r2SCAN predicts that MoSI (No. 216) has a theoretical band-gap energy of 1.08 eV.

r2SCAN+rVV10 predicts that RbTiBr₅ (No. 44) has a theoretical band-gap energy of 1.99 eV.

r2SCAN gives Y₂ZrNi₉ (No. 166) a theoretical band-gap energy of 0.00 eV.

GW (G0W0@r2SCAN) predicts that β′-MoO3 (P21/c) has a theoretical band-gap energy of 3.08 eV. Experiment gives MoO3 (orthorhombic layered, Pnma) a band gap of 3.0 eV.

HSE06 gives K₂Sn(SH)₆ (No. 148) a theoretical band-gap energy of 3.13 eV.

HSE06 gives Ba₃YB₉O₁₈ (No. 176) a theoretical band-gap energy of 7.09 eV.

r2SCAN+U+rVV10 predicts that Cs₄TlMn₃Br₁₂ (No. 229) has a theoretical band-gap energy of 0.19 eV.

HSE06 gives InO₂H (No. 58) a theoretical band-gap energy of 3.68 eV. Measurements on InO2H (phase not stated) find a band gap of 3.7 eV.

HSE06 gives Fr₂NaLuBr₆ (No. 225) a theoretical band-gap energy of 5.58 eV.

HSE06 predicts that RbKZnPb (No. 38) has a theoretical band-gap energy of 0.42 eV.

r2SCAN+rVV10 predicts that Cs₂MoO₂S₂ (No. 15) has a theoretical band-gap energy of 2.45 eV.

HSE06 predicts that CoSc7I12 (R-3) has a theoretical band-gap energy of 0.74 eV.

r2SCAN+U predicts that Ba₂NpTaO₆ (No. 12) has a theoretical band-gap energy of 1.07 eV.

HSE06 gives C₂₈H₂₄Cu₂N₆O₁₂ (No. 2) a theoretical band-gap energy of 3.38 eV.

HSE06 predicts that TlMg(SO₄)₂ (No. 148) has a theoretical band-gap energy of 0.87 eV.

HSE06 gives Na₂CoGa₂O₆ (No. 12) a theoretical band-gap energy of 3.11 eV.

HSE06 predicts that Cs₃K₂AuBi₂ (No. 166) has a theoretical band-gap energy of 1.12 eV.

HSE06 gives C₁₄H₄Br₁₀ (No. 2) a theoretical band-gap energy of 3.47 eV.

GW (G0W0@r2SCAN) predicts that MgZrN₂ (No. 166) has a theoretical band-gap energy of 2.14 eV.

GW (G0W0@r2SCAN) predicts that tetradymite-type Bi₂Te₂Se (No. 166) has a theoretical band-gap energy of 0.76 eV. When it is measured, the band gap is 0.3 eV (n-type).

GW (G0W0@r2SCAN) gives Na₃Sc(BO₃)₂ (No. 14) a theoretical band-gap energy of 6.88 eV.

GW (G0W0@r2SCAN) predicts that RbVCl₃ (No. 194) has a theoretical band-gap energy of 4.61 eV.

HSE06 gives Cu2CdF8 (I422) a theoretical band-gap energy of 3.71 eV.

HSE06 gives Ca₂CdO₂Cl₂ (No. 12) a theoretical band-gap energy of 4.88 eV.

HSE06 predicts that Ho₃YIn₄Te₈ (No. 166) (remark: 4f levels left out) has a theoretical band-gap energy of 0.18 eV.

HSE06 predicts that RbTeSe (No. 5) has a theoretical band-gap energy of 1.24 eV.

HSE06 gives SrMgSbF (No. 129) a theoretical band-gap energy of 1.68 eV.

r2SCAN gives AuSn₄SeS₂ (No. 10) a theoretical band-gap energy of 0.00 eV.

HSE06 gives yttrium tritelluride (No. 63) a theoretical band-gap energy of 0.00 eV.

HSE06 gives K₃Fe₂O₄ (No. 43) a theoretical band-gap energy of 2.35 eV.

HSE06 gives Sr3LaFe2Ta2O12 (P1) a theoretical band-gap energy of 1.03 eV.

HSE06 gives K₂UO₂(C₂O₄)(SO₄)·3H₂O (No. 2) a theoretical band-gap energy of 3.75 eV.